Computed values

compound & space group & method & result & observed \\
\hline
Al2CoFe & P4/mmm, tetragonal & DFT (PBEsol) & volume per atom 11.4 Å³/atom & - \\
Cr3Ge2Te4 & Cm, monoclinic & r2SCAN meta-GGA & maximum local moment m_max 3.33 Bohr magnetons; magnetic polarization J 0.00 T; magnitude of the spin polarisation P at the Fermi energy 0.00 % & - \\
ZrTi2N3 & Immm & r2SCAN meta-GGA & bulk modulus B0 275 GPa & - \\
CCaO3 & Pnma, orthorhombic & r2SCAN meta-GGA & volume per atom 10.3 Å³/atom & volume = 11.35 Å³/atom (diffraction) \\